Cu₃Mg₅ (space group #65) | PET-OMat-S (machine-learned potential) | K0: 56 GPa
Al₃GaN₄ (space group #38), -1% uniaxial strain along [100] | G0W0+BSE | 589 nm refractive index with excitonic contributions included: 2.224
Zn3CdC4N8 (space group R-3m) | PET-OMAD-S (machine-learned potential) | K0: 109 GPa
Mo2IrNi (space group Pmm2) | GGA-PBEsol | Hill-averaged Poisson ratio: 0.294 | isotropic aggregate VP: 6.070 km s⁻¹ | transverse elastic wave velocity in the polycrystal: 3.278 km s⁻¹ | θD from the mean sound velocity: 454.9 K
GaIn₃P₄ (space group #215) | GGA-PBEsol | lowest optical phonon frequency at Γ (imaginary shown as negative): 65.12 cm-1 | directionally averaged lattice thermal conductivity κL at room temperature: 44.92 W/mK | average κL at room temperature (isotopically pure): 45.67 W/mK
wurtzite BeO (space group P63mc), +1.2% uniaxial strain along [1-100] | GGA-PBEsol | E_strained − E_unstrained: 1.069 meV per atom | uniaxial stress (tension positive): 4.638 GPa
VZr₂N₃ (space group #71) | r2SCAN meta-GGA | heat of formation: -1.70 eV per atom
Ru6GeSi2 (space group P-6) | GGA-PBEsol | atomic volume: 13.5 A^3/atom
GaScN₂ (space group #8), +1% uniaxial strain along [010] | HSE06 hybrid DFT | lowest optical phonon frequency at Γ (imaginary shown as negative): 137.4 cm-1
Cd3Zn2Se4Te (space group Cm) | Stillinger-Weber (force field) | atomic volume: 26.8 A^3/atom
ZnZr3N4 (space group I4/mmm) | DFT-LDA | atomic volume: 11.3 A^3/atom
ZnIrFeTi (space group #216) | MACE-MPA-0 (machine-learned potential) | isotropic aggregate VP: 5.016 km s⁻¹ | transverse elastic wave velocity in the polycrystal: 2.505 km s⁻¹ | θD from the mean sound velocity: 349.9 K
CrRbS₂ (space group #160) | PBEsol0 (remark: without LO-TO splitting) | maximum zone-center phonon frequency (no LO-TO splitting): 356 cm-1
Ti3Al3Si2C4 (space group P-3m1) | PET-OMat-S (machine-learned potential) | heat of formation: -0.30 eV per atom
InRh₂Fe (space group #166) | WC (remark: not the ground state) | computed bandgap: 0.00 eV
AlZnCa₂ (space group #63) | DFT-LDA | computed bandgap: 0.00 eV
Al₂C (space group #164) | HSE06 hybrid DFT | atomic volume: 15.2 A^3/atom
Ag₃BaSi (space group #160) | BEEF-vdW | DOS within ~0.2 eV of EF: 0.385 states/eV per atom
SC16 GaAs, +2.25% biaxial strain in the (111) plane | bond-order (force field) | atomic volume: 21.0 A^3/atom [observed: unstrained GaAs (F-43m): volume 22.59 Å³/atom (diffraction)]
B₄NP₂As (space group #25) | TM | computed direct band gap: 0.267 eV
WVNb (space group #164), +1.8% shear strain between [0001] and [1-100] | HSE06 hybrid DFT | computed bandgap: 0.00 eV
PdCa₂ (space group #140) | PET-OMat-S (machine-learned potential) | G_VRH: 18.68 GPa | aggregate Young's modulus Y (VRH): 47.78 GPa | C11: 67.76 GPa | C12: 26.29 GPa | C13: 20.46 GPa | C33: 56.63 GPa
LaNiO2 (space group P4/mmm), -2.4% biaxial strain in the (001) plane | r2SCAN meta-GGA (remark: doubtful) | atomic volume: 12.7 A^3/atom
AgIrLa₂ (space group #11) | AM05 | computed bandgap: 0.00 eV
Pd5Al (space group C2/m) | HSE06 hybrid DFT | heat of formation: -0.56 eV per atom
Mn5Fe (space group P-62m), +1.12% shear strain between [11-20] and [1-100] | PET-OMat-S (machine-learned potential) (remark: without LO-TO splitting) | maximum zone-center phonon frequency (no LO-TO splitting): 287 cm-1
CoAuNa₂O₄ (space group #8), +1.5% biaxial strain in the (100) plane, other dimensions held | HSE12s | computed bandgap: 3.99 eV
Ir₂Ta₂La (space group #69) | HISS | computed bandgap: 0.00 eV
Ga₂In₃N₅ (space group #119) | GFN1-xTB (tight binding) (remark: without LO-TO splitting) | maximum zone-center phonon frequency (no LO-TO splitting): 476 cm-1
h-BN | GW (G₀W₀@r2SCAN) | computed bandgap: 6.10 eV [observed: band gap 6.0 eV (hexagonal, direct)]
Nb₂CuS₅O (space group #1), +1.5% uniaxial strain along [010] | PBEsol+U | DOS within ~0.2 eV of EF: 0.303 states/eV per atom
Pd3Sn4 (space group C2/m) | GGA-PBEsol | DOS within ~0.4 eV of EF: 0.373 states/eV per atom | G_VRH: 37.45 GPa | aggregate Young's modulus Y (VRH): 100.8 GPa | Hill-averaged Poisson ratio: 0.346 | isotropic aggregate VP: 4.126 km s⁻¹ | transverse elastic wave velocity in the polycrystal: 2.003 km s⁻¹